DFT (PBEsol) predicts that a sheet of Hf3ZrS4Se4 (space group P3m1) (2 layers) has an ionization energy of 5.73 eV. MACE-MPA-0+D3(BJ) (machine-learned potential) gives a two-dimensional (2D) nanosheet of tetragonal bismuthyl chloride (thickness of 2 layers) a cleavage energy of 0.37 J/m2. DFT (PBE) gives a neutral N vacancy in HfTaN2 (space group P-6m2) (36-atom cell, from the pure elements) a defect formation energy of 2.89 eV. DFT-LDA gives the (110) orthorhombic GeSi₃ surface (space group Pmma) (H-capped slab of thickness 4.1 Å) an electron affinity of 3.25 eV. DFT (PBE) gives Hg substituting for Li in ferroelectric LiTaO3 (space group R3c) (1 in 14) a net spin moment of the cell of 1 μB and a largest spin moment on one atom of 0.198 μB. r2SCAN+rVV10 gives a sheet of MoSeTe (space group P63mc) (3 layers) a cleavage energy of 0.44 J/m2. DFT (PBE) gives the (11-20) surface of LiGaAsI (space group R3m) (8.3 Å film) a surface energy of 0.32 J/m2. RPBE predicts that an As substitutional on C in rhombohedral Si₇C (space group R3) (1 out of 4) has a density of states within about 0.4 eV of the Fermi level of 0.188 states/eV per atom. MACE-MPA-0 (machine-learned potential) gives RbH2ZnOI3 (space group Cc) a volume of 32.5 Å³/atom. PET-OMat-S (machine-learned potential) predicts that a Ga substitutional on Al (next to 2 Co and 6 Ni) in trigonal CoNi₂Al₃ (space group P3̄m1) (1 out of 18) has a substitution energy of 0.60 eV. As measured, WMoS2Se2 (alloy, P63/mmc) has an optical gap of 1.74 eV (nanostructure, UV-Vis absorbance). HSE06@PBE gives a two-dimensional (2D) nanosheet of monoclinic WMoS₂Se₂ (space group Cm) (1-layer slab) a theoretical band gap of 2.15 eV. RPBE gives a neutral N interstitial in Pd (space group Fm-3m) (27-atom cell) (remark: doubtful) a density of states within about 0.4 eV of the Fermi level of 1.365 states/eV per atom. DFT (PBEsol) gives a neutral vacant Ti site in orthorhombic CuCoTiO₄ (space group Imma) (28-atom simulation cell) a mean outward shift of the defect site's first shell of neighbours of 0.152 Å and a largest shift of a host atom of 0.253 Å. In the lab, HfO2 (phase not stated) shows a density of 10.01 g/cm³. DFT (PBE) predicts that orthorhombic hafnium dioxide (HfO₂) (space group Pca2₁) has a lattice constant a of 5.268 Å, a lattice constant b of 5.048 Å, a lattice constant c of 5.079 Å, a density of 10.35 g/cm³, a mean distance to the nearest neighbour of 2.068 Å and a mean distance from Hf to its 7 nearest neighbours of 2.156 Å. rev-vdW-DF2 predicts that the (112̄0) trigonal Ti₃AlN₄ surface (space group P3m1) (t_film = 4.8 Å) has a work function of 3.58 eV. DFT (PBEsol) gives the (010) monoclinic HfSnO₄ surface (space group P2₁/c) (t_film = 9.6 Å) a surface energy of 1.39 J/m2. PBE+D3(BJ) gives monoclinic Mg₂Zn₃O₅ (space group Cm) (remark: doubtful: it includes the strain energy of another functional's geometry) an energy of formation of -1.93 eV/atom. DFT (PBEsol) gives the (101̄0) trigonal Al₆SbP₂As₃ surface (space group P31m) (t_film = 6.0 Å) an electron affinity of 4.54 eV. DFT (PBEsol) gives a neutral vacant Sn site in orthorhombic CdZnSnO₄ (space group Pmma) (28-atom simulation cell) (remark: doubtful: the moment doesn't fit the electron count, so bands are partly filled on this k-mesh) a net spin moment of the cell of 3.751 μB and a largest spin moment on one atom of 0.672 μB. r2SCAN meta-GGA gives the (110) tetragonal RuIrSi₂ surface (space group P4/mmm) (t_film = 6.3 Å) a work function of 5.02 eV. vdW-DF-cx predicts that the (112̄0) trigonal PdNi₂ surface (space group P3̄m1) (t_film = 4.0 Å) has a density of states within about 0.2 eV of the Fermi level of 1.834 states/eV per atom, a spin polarisation near the Fermi level of -76.87 % and a largest spin moment on one atom of 0.901 μB. revPBE predicts that a two-dimensional (2D) nanosheet of monoclinic TaMoS₄ (space group Cm) (thickness of 2 layers) has a density of states within about 0.2 eV of the Fermi level of 0.443 states/eV per atom. DFT (PBEsol) predicts that monoclinic Sn₄S₅Se₃ (space group Cm) has a volume of 24.4 Å³/atom. DFT (PBE) predicts that the (112̄0) trigonal GaAlN₂ surface (space group P3m1) (t_film = 9.4 Å) (remark: doubtful: it includes the strain energy of another functional's geometry) has a surface energy of 2.01 J/m2. HSE06@PBE predicts that tetragonal Ba₂SrSnHf₄O₁₂ (space group I4/mmm) has a theoretical band gap of 4.68 eV. DFT-LDA predicts that the (100) orthorhombic SiSn surface (space group Pmma) (H-capped slab of thickness 8.3 Å) has a distance between the film's outermost nuclei other than H of 6.391 Å and a shortest distance between two atoms other than H of 2.327 Å. DFT-LDA predicts that tetragonal Zn₃S₂Se (space group I4̄m2) (ε_biaxial = -1.5%, strain plane (001)) has a theoretical widest gap near the Fermi level of 1.572 eV and a theoretical gap between filled and empty levels of 1.572 eV. PBE+D3(BJ) predicts that the (010) monoclinic Al₃GaP₄ surface (space group Cm) (t_film = 9.6 Å) has a theoretical band gap of 1.79 eV. PBE+D3(BJ) predicts that rhombohedral BiSb₃I₁₂ (space group R3) has a density of 5.331 g/cm³, a mean distance to the nearest neighbour of 3.030 Å, a lattice constant a of 7.425 Å, a lattice constant c of 41.05 Å, a mean distance from Bi to its 6 nearest neighbours of 3.091 Å and a mean distance from Sb to its 6 nearest neighbours of 3.036 Å. PET-OMAD-S (machine-learned potential) gives the (110) cubic MgZrRuGa surface (space group F4̄3m) (t_film = 4.5 Å) a surface energy of 1.32 J/m2. DFT (PBE) gives the (11-20) surface of Zr2CSn MAX phase (space group P63/mmc) (6.7 Å film) a work function of 3.24 eV. optB88-vdW gives a La substitutional on Zr in monoclinic ZrTiSe₄ (space group P2/m) (biaxial ε_∥ = +2.4% on (100), doping level 1/4) a substitution energy of 0.64 eV.